Simulation summary

## CdGa2PbO6 (P-3m1, #164)
PBE+D3(BJ) results
ΔEf: -1.33 eV atom⁻¹

## ordered Ga0.4Al0.6P0.6As0.4 (Cm, #8)
DFT-PBE results
d_min(Al–first shell): 2.387 Å
longest Al–neighbour distance in the first coordination sphere: 2.477 Å

## CoPt4Ni3Si8 (Pm, #6), +0.8% uniaxial strain along [001]
DFT-PBE results
volume: 13.8 Å3/atom

## W3SnSSe7 (P3m1)
GFN1-xTB (tight binding) results
remark: doubtful: it relaxed to a cell whose proportions differ from the given one's by over 8%
volume: 18.8 Å3/atom

## GaAlS3 (R-3)
DFT-PBEsol results
density ρ: 3.658 g/cm^3
average nearest-neighbor distance: 2.373 Å
a: 6.075 Å
c: 16.44 Å
average distance from the S site to its 4 nearest neighbors: 2.434 Å

## Y2OTe2 (P-6m2), -2% uniaxial strain along [0001]
mBJ results
computed band gap Eg: 1.36 eV

## ordered MoS0.25Se1.75 (Cm, #8)
GFN1-xTB (tight binding) results
remark: doubtful: it relaxed to a cell whose proportions differ from the given one's by over 8%
volume: 20.0 Å3/atom

## 3C-Ag
DFT-PBE results
bulk modulus B: 92 GPa
measured: bulk modulus 101.2 GPa (single crystal, from literature single-crystal elastic constants)

## HfTiS4 (P-3m1), +2% biaxial strain in the (0001) plane
PET-OMat-S+D3(BJ) (machine-learned potential) results
volume: 20.6 Å3/atom

## PbSe, ultrathin sheet, +2% biaxial strain in its plane
LAK results
EA: 2.81 eV

## Ti2Nb2MoN5 (Cm)
DFT-PBEsol results
mean density of states in a window of roughly ±0.2 eV centred on EF: 0.420 states/eV per atom

## Mo (Im-3m, #229)
LAK results
volume: 16.3 Å3/atom
measured: volume 15.57 Å³/atom (diffraction)

## InS, sheet
DFT-HSE06 results
computed lowest direct bandgap: 2.667 eV

## Hf3SnO8 (P-4m2, #115)
PET-OMAD-S (machine-learned potential) results
volume: 11.1 Å3/atom

## Tl3TaSe4 (I-43m, #217)
r2SCANh results
computed lowest direct bandgap: 2.848 eV

## BaSrHfSnO6 (Pmmm, #47), +1.6% uniaxial strain along [010]
DFT-r2SCAN results
average Poisson strain: -0.388 %

## InGa2AlO6 (R3)
PBEsol+D3(BJ) results
remark: doubtful: it includes the strain energy of another functional's geometry
ΔEf: -2.16 eV atom⁻¹

## FeSi-type MnSi
DFT-PBE results
remark: without LO-TO splitting
maximum zone-center phonon frequency (no LO-TO splitting): 463 1/cm
measured: highest zone-centre phonon 452 cm⁻¹ (single crystal, 17 K, Raman scattering)

## TiTaCo2Si2 (P21/m, #11)
PET-OMat-S (machine-learned potential) results
bulk modulus B: 197 GPa

## Cd4SSe2Te (P3m1), +0.5% biaxial strain in the (0001) plane
PET-OMat-S (machine-learned potential) results
volume: 30.7 Å3/atom

## Fe2Mo2O7 (Fdd2)
PBE+U results
a: 8.076 Å
b lattice parameter: 21.46 Å
c: 7.098 Å

## TiVCN (P4/mmm, #123)
LAK results
ΔEf: -1.12 eV atom⁻¹

## Be12Zr (I4/mmm, #139)
PW91 results
mean density of states in a window of roughly ±0.4 eV centred on EF: 0.189 states/eV per atom

## GaIn6P7 (R3m)
DFT-PBEsol results
volume: 24.6 Å3/atom